Computed values

Formula	Symmetry	System	Functional	Result	measured
orthorhombic HfMnNiZn2Ge4	Pmm2, No. 25	-	r2SCAN meta-GGA	enthalpy of formation -0.13 eV per atom	-
orthorhombic Cr2Se2S	Pbcn, No. 60	-	r2SCAN+rVV10 fit to orders	spin-wave bandwidth (total-energy mapping method) 112 meV; paramagnetic Curie temperature θ_p by total-energy mapping of magnetic orders 455 K; T_C^MFA (total-energy mapping) 455 K; spin stiffness D (fit to magnetic orderings) 223 meV Å²	-
SiP2O7	R-3	-	r2SCAN meta-GGA	calculated E_g 6.98 eV	-
tetragonal Au3AsSe4	I-42m, No. 121	(001) face	r2SCAN+D4	specific surface energy 0.11 J m⁻²	-
monoclinic KBa5Hf4OsReO18	P2/m, No. 10	-	r2SCAN meta-GGA	maximum local moment m_max 1.29 μ_B; saturation magnetisation μ_0M_s 0.00 T; energy change from FM to the most stable non-FM ordering -95 meV per magnetic atom	-
tetragonal Mn2FeGa7N10	P-4m2, No. 115	-	r2SCAN meta-GGA	cell volume per atom 11.3 A^3/atom	-
MnB	I41/amd	-	r2SCAN meta-GGA	cell volume per atom 8.4 A^3/atom	MnB (Pnma): volume 8.58 Å³/atom (diffraction)
LaCoGe	P4/nmm	-	r2SCAN meta-GGA	density 7.08 g/cm³; crystal binding energy relative to isolated atoms 4.78 eV per atom; DOS at the Fermi level 0.435 per eV per atom	-